As measured, CrF5 (Pbcm) has a formation enthalpy of -1244 kJ/mol (give or take 0.021, at 298 K, from gas-phase and heterogeneous equilibria). We ran r2SCAN+U+rVV10 on orthorhombic CrF<sub>5</sub> [Pnma] and found that its heat of formation is -2.27 eV per atom.
We ran r2SCAN meta-GGA on cubic Ba<sub>3</sub>Pt<sub>4</sub>Sn<sub>4</sub> [I-43m] and found that its heat of formation is -0.82 eV per atom.